First-principles data

Compound; Space group; Method; Result; expt.
ThOTe (thorium oxytelluride); No. 129; HSE06; "calculated least direct gap 1.42 eV; calculated band gap with spin-orbit coupling 1.06 eV; calculated least direct gap with spin-orbit coupling 1.06 eV"; optical gap = 1.45 eV (at an unstated temperature, by optical absorption, on a single crystal)
MgZn₂O₃; No. 164; HSE06; "calculated least direct gap 3.76 eV; calculated band gap with spin-orbit coupling 3.75 eV"; MgZn2O3 (alloy, P63mc): band gap = 3.99 eV (film, optical transmission)
Cu₃Al₂(SeO₃)₆; No. 14; HSE06; calculated least direct gap 3.18 eV; -
CsTlPu₂Cl₈; No. 10; HSE06; calculated least direct gap 3.61 eV; -
Na₂VO₂(PO₄); No. 14; r2SCAN; calculated least direct gap 3.65 eV; -
Na₂CeP₂; No. 164; r2SCAN; calculated least direct gap 0.94 eV; -
Na₃TiP₃O₉N; No. 1; HSE06; calculated least direct gap 3.10 eV; -
Ca2BiMnO6; Cmc21; HSE06; "calculated least direct gap 3.09 eV; calculated band gap with spin-orbit coupling 3.01 eV"; -